DFT results

DFT-r2SCAN run on Al3GaP3As in Cm (remark: doubtful: it includes the strain energy of another functional's geometry) finished: formation energy = -0.7 eV/atom
DFT-PBEsol run on Al3 Ni1 Pt1 in #156 finished: formation energy = -0.8 eV/atom
DFT-PBE run on Hf3 O8 Si1 in #65 (remark: doubtful: it includes the strain energy of another functional's geometry) finished: formation energy = -3.2 eV/atom
DFT-PBEsol run on dipraseodymium trioxide (Pr2O3) in #164 finished: formation energy = -3.4 eV/atom; vs measured: formation enthalpy -1810 kJ/mol (powder, 298.15 K, assessed solution calorimetry)
DFT-PBE run on C3 Ge5 in #215 finished: formation energy = 0.6 eV/atom
DFT (LDA) run on Ge1 S2 Sb2 Te2 in #160 finished: formation energy = -0.2 eV/atom
WC run on Cd2 Te3 Zn1 in #5 (remark: doubtful: it includes the strain energy of another functional's geometry) finished: formation energy = -0.4 eV/atom
DFT-r2SCAN run on GeSb2SeTe3 in R3m, sheet, 1 layer (remark: doubtful: it includes the strain energy of another functional's geometry) finished: formation energy = -0.1 eV/atom
DFT-PBEsol run on As2 In3 P1 in #20 finished: formation energy = -0.2 eV/atom
DFT-PBE run on Fe1 Mn1 Ni2 in #123 (remark: doubtful) finished: formation energy = 0.0 eV/atom
DFT-PBEsol run on Ga2 Hf1 Mo1 O8 in #8 finished: formation energy = -2.3 eV/atom
DFT-PBE run on B2 K2 O6 Zr1 in #166 finished: formation energy = -2.6 eV/atom
DFT-r2SCAN run on RuIr2NiAl4 in R-3m (remark: doubtful: it includes the strain energy of another functional's geometry) finished: formation energy = -0.9 eV/atom
r2SCAN+D3(BJ) run on HfPt3S3Se5 in Pm, sheet, 1 layer finished: formation energy = -0.7 eV/atom
PET-OMAD-S (machine-learned potential) run on S6 Se1 Te1 W2 Zr2, 2D sheet finished: formation energy = -1.0 eV/atom
PET-OMat-S (machine-learned potential) run on Ge5 Si1 Sn2 in #46 finished: formation energy = 0.1 eV/atom
MACE-MPA-0 (machine-learned potential) run on In3PAsSb in P3m1 finished: formation energy = -0.2 eV/atom
DFT-PBE run on Hf1 O4 W1 in #7 finished: formation energy = -2.5 eV/atom
DFT-PBEsol run on C5 Hf2 Nb2 Ta1 in #12 finished: formation energy = -0.8 eV/atom
vdW-DF-C09 run on Nb1 S8 Sn3 in #164 finished: formation energy = -0.7 eV/atom
PET-OMat-S (machine-learned potential) run on FeB-type hafnium monosilicide in #62 finished: formation energy = -0.8 eV/atom; vs measured: formation enthalpy -34 kcal/mol (298 K, listed as formation energy)
DFT-PBE run on Bi1 Ge1 Sc1 Se2 Te2 in #25 finished: formation energy = -0.6 eV/atom
r2SCAN+D3(BJ) run on tetradymite-type Bi2Se2Te finished: formation energy = -0.3 eV/atom; vs measured: formation enthalpy -128 kJ/mol
DFT-PBE run on Ga3 In3 P5 Sb1 in #6 finished: formation energy = -0.2 eV/atom
PET-OMat-S (machine-learned potential) run on Pd1 Pt1 Si2 in #6 finished: formation energy = -0.6 eV/atom
DFT-r2SCAN run on Pb2Cd3HgSe2Te4 in Cm finished: formation energy = -0.5 eV/atom
DFT-PBE run on tarbuttite (HZn2PO5) (remark: doubtful: it includes the strain energy of another functional's geometry) finished: formation energy = -1.7 eV/atom
DFT-PBEsol run on Sc4In3AlN8 in Cm finished: formation energy = -1.1 eV/atom
DFT (LDA) run on Al1 Ga1 Se1 Te1 in #156 finished: formation energy = -0.4 eV/atom
DFT-r2SCAN run on In2 N4 Sc1 Y1 in #25 finished: formation energy = -1.0 eV/atom
PET-OMat-S (machine-learned potential) run on YNi5 in P6/mmm finished: formation energy = -0.3 eV/atom; vs measured: formation enthalpy -204.6 kJ/mol (298 K, experimental value quoted from Pasturel et al.)
PBE+D3 run on Bi1 Na6 O8 Sb1 in #3 (remark: doubtful: it includes the strain energy of another functional's geometry) finished: formation energy = -1.6 eV/atom